At the Meep, on r²SCAN with the gap of HSE06 level, rhombohedral diindium trioxide shows a wire-grid polarizer extinction ratio at 193 nm of 13.4 dB and a wire-grid transmittance T at λ = 193 nm of 47 %.
According to r²SCAN+rVV10, rock-salt lanthanum monoantimonide has a heat of formation of -1.5 eV per atom. Experimentally, LaSb (Fm-3m) has a formation enthalpy of -261.1 kJ/mol (300 K, direct-reaction isoperibol calorimetry).
According to Boltzmann equation in the hybrid HSE06, Mg₂GaSbN₄ (Pc) (temperature: 300) has an average lattice thermal conductivity at 300 K from the Boltzmann transport equation (HSE06) of 51.94 W/m·K, a smallest principal value of the lattice thermal conductivity tensor at 300 K (HSE06) of 49.06 W/m·K, a κ_L anisotropy (max/min) at 300 K from the HSE06 phonon BTE of 1.13, an average fractional linewidth Γ/ω at T = 300 K from the HSE06 phonon BTE of 0.44 % and a proportion of lattice thermal conductivity due to interband phonon tunnelling at 300 K (Boltzmann transport, HSE06) of 0.27 %.
According to r2SCAN, Bi2Cu(SeO3)4 (P21/c) has a V/N of 16 Å³ per atom.
At the r²SCAN+U level, FeAs₂O₆ (P3̄1m) shows a largest local moment of 3.55 μB, a J_s of 0.00 T and an energy by which FM order is favored over the best competing order of -4 meV per magnetic atom.
According to HSE06, on the structure from r²SCAN+U, of the electrons alone, at long wavelengths, Bi₂MgMnO₆ (C2/c) has an index of refraction of 2.477 and an optical anisotropy Δn of 0.101.
According to r2SCAN, Lu₃Sb₂Se (P3̄m1) has a shear modulus of 46 GPa and a Young's modulus E of 114 GPa.
According to r2SCAN, NbZn₂Ga (P4/mmm) has a computed VBM–CBM gap of 0.0 eV.
According to r2SCAN, SrCo₂In₉ (P6/mmm) has a calculated density of 7.38 g/cm^3, an energy above the convex hull of competing phases of 22 meV/atom, a cohesive energy E_c of 2.89 eV per atom and an electronic DOS g(E_F) of 0.21 per eV per atom.
At the ensemble Monte Carlo (on r²SCAN's valleys corrected by HSE06, with an input set by hand) level, LiAlTe₂ (lithium aluminum ditelluride) (I4̄2d) (bands: hse06, direction: fastest, kelvin: 300, field: 100, length: 50, height: 0.28) (remark: with an input chosen by hand) shows an electron v_d,max of 0.88 10⁷ cm/s, a field strength at which the electron drift velocity rises to 90% of its maximum of 76 kV/cm, a field strength at which the electron drift velocity v_d peaks of 110 kV/cm, a relative decrease in electron velocity between the peak-velocity field and twice that field of 21 %, a v_drift (electrons, F = 100 kV/cm) of 0.87 10⁷ cm/s and an average carrier energy for electrons under a 100 kV/cm applied field of 0.138 eV.
At the strained cells' levels (r²SCAN, without spin-orbit coupling) level, CuAu-ordered CuGaS2 (P-4m2) shows a deformation potential Ξ of the conduction band of 6.5 eV.
According to r²SCAN+rVV10, B3 magnesium telluride has a heat of formation of -1.0 eV per atom. As measured, MgTe (phase not stated) has a formation enthalpy of -209.3 kJ/mol (298.15 K).
According to r2SCAN, In4As3Se (I-42m) has a r2SCAN resistivity of a square wire of width 8 nm at 300 K, including any spin-orbit correction of 65.9 micro-ohm cm, an electron transport relaxation time τ_tr at 300 K (Drude model, r2SCAN, incl. any SOC correction) of 11.3 fs, an electrical resistivity due to phonon scattering at 77 K in the Ziman approximation, using r2SCAN with any correction for spin-orbit interaction of 7.07 micro-ohm cm, a plasma frequency (r2SCAN, with any SOC correction) of 3.51 eV, a relative increase in electron-phonon resistivity with temperature at 300 K in r²SCAN (spin-orbit correction included, if any) of 0.348 % per K and a ratio of worst-direction to best-direction resistivity in r2SCAN, after any SOC correction of 1.13.
At the G0W0 from r²SCAN level, Sc₃TiN₄ (Cmmm) shows a G0W0 quasiparticle lifetime of electrons 2 eV above the Fermi level of 3.3 fs, a G0W0 electron inelastic mean free path at 2 eV of 1.1 nm, a G0W0 electron inelastic mean free path at 5 eV of 0.57 nm, an inelastic lifetime τ of 2 eV holes in the G0W0 approximation of 25.6 fs and a hole λ_inel (2 eV, G₀W₀) of 12.3 nm.
According to r2SCAN, Ti₃Bi (P6₃/mmc) (no spin) has a calculated density of 7.91 g/cm^3, a cohesive energy E_c of 4.20 eV per atom and an electronic DOS g(E_F) of 1.627 per eV per atom.
According to r²SCAN+rVV10, the (112̄) facet of Sn₂As₂Te₅ (Cm) has a γ_surf of 0.3 J/m2.